DFT results

Crystal & Symmetry & Case & Theory & Volume [Å³ per atom] & lab value \\
\hline
Pb2ZrTiO6 & P4mm & under uniaxial strain of +0.75% in the [110] direction & DFT-PBE & 14.3 & - \\
monoclinic ZrO2 & P21/c & (010)-plane biaxial strain: -2.25% & PET-OMat-S (machine-learned potential) & 11.7 & unstrained ZrO2 (P21/c): volume 11.74 Å³/atom (diffraction) \\